First-principles data

Within GGA-PBEsol, VWZr2O8 in Cmmm, orthorhombic ((001) biaxial strain, ε = -1.5%) is found to have a D(E) averaged from about 0.4 eV below to about 0.4 eV above EF of 0.441 states/eV per atom, a degree of spin polarisation around EF of 79.76 %, a largest single-site spin moment (m_max) of 1.590 μ_B, an E_strained − E_unstrained of 3.452 meV per atom and a direction-averaged in-plane stress σip (positive for tension) of -3.101 GPa.

Sr2HgB2O6 in R-3m (-3% biaxial strain in the (0001) plane, other dimensions held) was studied in r²SCAN, where its E_strained − E_unstrained equals 25.01 meV per atom and its direction-averaged in-plane stress σip (positive for tension) equals -10.44 GPa.

Ti3N2O3 in Cmc21 (+2.4% biaxial strain in the (001) plane, other dimensions held) was studied in GGA-PBE, where its hole effective mass mh* harmonically averaged over directions equals 1.891 m_0, its E_strained − E_unstrained equals 17.57 meV per atom and its direction-averaged in-plane stress σip (positive for tension) equals 9.502 GPa.

Within GGA-PBE, Ni3CoSi8 in Cmmm, orthorhombic (remark: doubtful: it includes the strain energy of another functional's geometry) is found to have a ΔHf of -0.39 eV/atom.

Within GGA-PBE, CaCu5-type Co5La ((0001) biaxial strain, ε = -1%) is found to have a net magnetic moment μ of 1.14 μB per atom. When unstrained Co5La (CaCu5 type, P6/mmm) is measured, the saturation moment per atom is 1.18 μB (4.2 K).

Within GGA-PBEsol, VNbTiN3 in Imm2, orthorhombic is found to have a calculated Eg of 0.00 eV.

Within PET-OMat-S (machine-learned potential), Ta2NbZrSi2 in Amm2, orthorhombic (at a pressure of 6 GPa) is found to have a V/N of 16.8 A^3/atom.

Within GGA-PBE, Zn2NiPd in Pmmm, orthorhombic is found to have a V/N of 13.3 A^3/atom.

HgMgSeTe in R3m, rhombohedral (-1.5% uniaxial deformation along [1-100]) was studied in MACE-MPA-0 (machine-learned potential), where its V/N equals 32.1 A^3/atom.

InVSi2S2 in P4mm was studied in SevenNet-l3i5 (machine-learned potential) (remark: doubtful: it relaxed to a cell whose proportions differ from the given one's by over 8%), where its ΔHf equals -0.21 eV/atom.

In4Te2SeS in P3m1, trigonal was studied in PBE+D3(BJ), where its lowest Γ-point phonon frequency excluding acoustic modes (imaginary reported as negative) equals 19.47 cm⁻¹.

Within r²SCAN+rVV10, CoAuZn2 in P4/mmm is found to have a D(E) averaged from about 0.2 eV below to about 0.2 eV above EF of 0.436 states/eV per atom, a ⟨vF⟩ of 5.727 10⁵ m/s, a degree of spin polarisation around EF of -34.02 % and a largest single-site spin moment (m_max) of 1.289 μ_B.

Within RPBE, niobium monophosphide (NbP) in I41md, tetragonal is found to have a stiffness matrix element C44 of 101.6 GPa, a νH of 0.257, a longitudinal sound velocity vl (polycrystalline) of 7.122 km/s, a transverse wave speed cT in a polycrystalline solid of 4.075 km/s and an elastic Debye temperature θD of 531.3 K. Experiment gives NbP (I41md) a C44 of 109 GPa (tetragonal non-centrosymmetric, single crystal, 77 K, ultrasound pulse-echo).

Y2FeAlO6 in Fm-3m (at 20 GPa) was studied in GGA-PBE, where its a equals 7.246 angstrom, its crystallographic density Dx equals 6.226 g/cm³, its mean nearest-neighbor separation equals 1.954 angstrom, its shortest O nearest-neighbour distance equals 1.799 angstrom, its longest O bond length in the first coordination shell equals 1.824 angstrom and its ΔV/V0 equals -7.906 %.

2H-metallic silver (hcp (A3) input geometry) was studied in PET-MAD-S 1.6 (machine-learned potential), where its V/N equals 17.5 A^3/atom. Experimentally, Ag (P63/mmc) has a volume of 17.81 Å³/atom (diffraction).

Within GGA-PBEsol, LiPdAl2 in Fm-3m is found to have a ΔHf of -0.65 eV/atom.